Calculated properties

[r2SCAN] Y3NiIn2Ga3 (space group P-62m): calculated band-gap energy = 0.00 eV
[SOGGA] B3N2As (space group P3m1), neutral N interstitial, 48-atom cell: density of states within about 0.4 eV of the Fermi energy = 0.066 states/eV per atom
[r2SCAN+D3(BJ)] Cs3AuGe4(100) surface (space group Pmmn, orthorhombic), t_film = 10.7 Å (remark: doubtful: it includes the strain energy of another functional's geometry): surface energy σ = 0.39 J/m^2
[HSE06] Sr2TiO3F2 (space group P4/nmm, tetragonal), titanium-site vanadium, dopant: V, 25%: calculated maximum bandgap in the neighbourhood of the Fermi energy = 2.722 eV, calculated E_gap (HOMO-LUMO) = 2.722 eV, total magnetization of the cell = 1 μB, largest single-site spin moment (m_max) = 0.771 μB; vs experiment: undoped Sr2TiO3F2 (P4/nmm): band gap 3.36 eV (powder, 295 K, diffuse reflectance)
[PBEsol] V4N2PAs (space group P-6m2, hexagonal), nitrogen-site chlorine, 1 in every 8 substituted: substitution energy E_sub = 3.26 eV
[r2SCAN] Zn2Al3(11-20) surface (space group P-3m1, trigonal), t_film = 9.8 Å: work function = 4.24 eV
[r2SCAN] Co2Ag3Al3(010) surface (space group Cm, monoclinic), t_film = 7.2 Å (remark: doubtful): work function = 4.02 eV
[r2SCAN] Zn3Cd5S8 (space group Cm, monoclinic) (remark: doubtful: it includes the strain energy of another functional's geometry): formation energy = -0.85 eV atom⁻¹
[r2SCAN+rVV10] ZrNiSi(001) surface (space group P4/nmm, tetragonal), t_film = 19.0 Å: calculated band-gap energy = 0.00 eV
[PBEsol] SrPd2In (space group P63/mmc), (10-10) surface, 4.0 Å film (remark: doubtful): work function = 2.94 eV
[PBEsol] Hf2PdSi2 (space group C2/m, monoclinic), silicon-site aluminum (next to 5 Hf, 3 Pd and 1 Si), 1 in every 12 substituted: density of states within about 0.4 eV of the Fermi energy = 0.434 states/eV per atom
[r2SCAN] Sc2Ti2Ge2N(100) surface (space group I4/mmm, tetragonal), t_film = 6.0 Å: average nearest-neighbor distance ⟨dNN⟩ = 2.317 Å, slab thickness d between the centres of the outermost atoms = 4.355 Å, shortest interatomic distance = 1.996 Å
[DSH] CuWO3F2 (space group P2_1/m, monoclinic): calculated maximum bandgap in the neighbourhood of the Fermi energy = 5.879 eV, calculated E_gap (HOMO-LUMO) = 5.879 eV, largest single-site spin moment (m_max) = 0.900 μB
[MACE-MPA-0 (machine-learned potential)] Mg4In4Sn(001) surface (space group I4/mmm, tetragonal), t_film = 6.6 Å: surface energy σ = 0.51 J/m^2
[PET-OMat-S (machine-learned potential)] Mg2RhAu (space group Fm-3m, cubic), rhodium-site manganese, 1 in every 8 substituted: substitution energy E_sub = 1.63 eV
[r2SCAN] Ti6CSb2(101) surface (space group Fm-3m, cubic), t_film = 4.8 Å: surface energy σ = 1.45 J/m^2
[PET-MAD-S 1.6 (machine-learned potential)] Ti4AgAl5 (space group P4/mmm, tetragonal): average volume per atom = 16.1 Å³ per atom
[r2SCAN] ScAl3N4 (space group P3m1): unit cell dimension a = 3.195 Å, c = 20.57 Å
[PBEsol+D3(BJ)] Ga2Al3Sb2P3 (space group Cm, monoclinic) (remark: doubtful: it includes the strain energy of another functional's geometry): alloy formation enthalpy from the Cm parent compounds Ga2Al3Sb5 and Ga2Al3P5 = 22.14 meV atom⁻¹
[SOGGA11-X] 6H-perovskite NaBa3Ru2O9, ruthenium-site antimony, 1 in every 4 substituted (remark: not the ground state; doubtful): calculated maximum bandgap in the neighbourhood of the Fermi energy = 1.577 eV, calculated E_gap (HOMO-LUMO) = 1.577 eV
[r2SCAN] IrNi2Sb6 (space group P-31m), Pt substituting for Ni, 1 in 6: unit cell dimension a = 6.706 Å, c = 5.069 Å, average distance from the dopant site to its 6 nearest neighbors = 2.628 Å, atomic volume change ΔΩ/Ω0 = 1.621 %
[r2SCAN] Cr2C (space group R-3m, rhombohedral), carbon-site phosphorus, dopant: P, 8.33%: density of states within about 0.4 eV of the Fermi energy = 0.840 states/eV per atom
[PBEsol+SOC] Na3SmBr6(11-20) surface (space group R-3, rhombohedral), t_film = 3.7 Å: VBM depth below vacuum = 6.01 eV
[PBEsol] La2Ni4SbAs3 (space group P-4m2, tetragonal): density of states within about 0.4 eV of the Fermi energy = 0.531 states/eV per atom